DFT results

AuLa (Pnma, orthorhombic) / r2SCAN+rVV10 / atomic volume: 27.1 Å^3/atom
K2Si4O9 (P63/m) / revPBE / atomic volume: 12.9 Å^3/atom; vs measured: volume = 12.00 Å³/atom (diffraction)
A15 IrTi3 / revPBE / atomic volume: 16.0 Å^3/atom; vs measured: volume = 15.71 Å³/atom (diffraction)
α-AgGaO2 (R-3m) / RPBE / atomic volume: 12.9 Å^3/atom; vs measured: AgGaO2 (Pna21): volume = 13.59 Å³/atom (293 K, diffraction)
Ta4Na2O11 (R-3c, rhombohedral) / r2SCAN0 / atomic volume: 11.8 Å^3/atom; vs measured: volume = 11.92 Å³/atom (293 K, diffraction)
cubic perovskite cesium tin chloride / SCAN / atomic volume: 34.2 Å^3/atom; vs measured: volume = 33.35 Å³/atom (diffraction)
Pb2Nb2O15Se4 (C2/c, monoclinic) / BEEF-vdW / atomic volume: 16.8 Å^3/atom; vs measured: volume = 15.45 Å³/atom (293 K, diffraction)
osmium digermanide (OsGe2) (C2/m, monoclinic) / AM05 / atomic volume: 15.4 Å^3/atom
CsCuS6 (P-1) / revPBE+D3 / atomic volume: 24.4 Å^3/atom; vs measured: volume = 25.24 Å³/atom (diffraction)
CaC2-type lutetium dicarbide / RPBE / atomic volume: 13.2 Å^3/atom
CaNb2O6 (Pbcn) / DFT-HSE06 / atomic volume: 12.6 Å^3/atom; vs measured: volume = 12.41 Å³/atom (diffraction)
calcium oxide (CaO) / vdW-DF2 / atomic volume: 14.5 Å^3/atom; vs measured: volume = 13.92 Å³/atom (298 K, diffraction)
osmium sesquisilicide (Os2Si3) (Pbcn, orthorhombic) / BEEF-vdW / atomic volume: 14.2 Å^3/atom; vs measured: volume = 13.74 Å³/atom (diffraction)
FeSi-type rhenium monosilicide / PBE+D3 / atomic volume: 13.4 Å^3/atom; vs measured: volume = 13.61 Å³/atom (diffraction)
skutterudite Ru4LaP12 / revTPSS / atomic volume: 15.3 Å^3/atom
calcite-type FeBO3 (R-3c) / BLYP / atomic volume: 9.4 Å^3/atom; vs measured: volume = 8.95 Å³/atom (diffraction)
orthorhombic CsPbBr3 (Pnma) / r2SCAN+D4 / atomic volume: 39.9 Å^3/atom; vs measured: volume = 39.66 Å³/atom (293 K, diffraction)
monoclinic nickel diphosphide (C2/c, monoclinic) / DFT-HSE06 / atomic volume: 14.7 Å^3/atom; vs measured: volume = 14.59 Å³/atom (diffraction)
InTe (Fm-3m) / DFT-HSE06 / atomic volume: 30.1 Å^3/atom; vs measured: volume = 29.22 Å³/atom (diffraction)
AsI3 (R-3) / OFR2 (remark: it relaxed far from the starting structure) / atomic volume: 36.9 Å^3/atom; vs measured: volume = 40.19 Å³/atom (diffraction)
terbium orthoferrite (TbFeO3) (Pnma, orthorhombic) / BLYP / atomic volume: 11.9 Å^3/atom; vs measured: volume = 11.39 Å³/atom (diffraction)
Dy2S3 (Pnma) / BLYP / atomic volume: 23.1 Å^3/atom; vs measured: volume = 21.38 Å³/atom (diffraction)
rock-salt rubidium bromide / r2SCAN+D4 / atomic volume: 41.0 Å^3/atom; vs measured: volume = 40.65 Å³/atom (diffraction)
titanite (calcium titanium silicate) (C2/c, monoclinic) / LAK / atomic volume: 11.7 Å^3/atom; vs measured: volume = 11.43 Å³/atom (diffraction)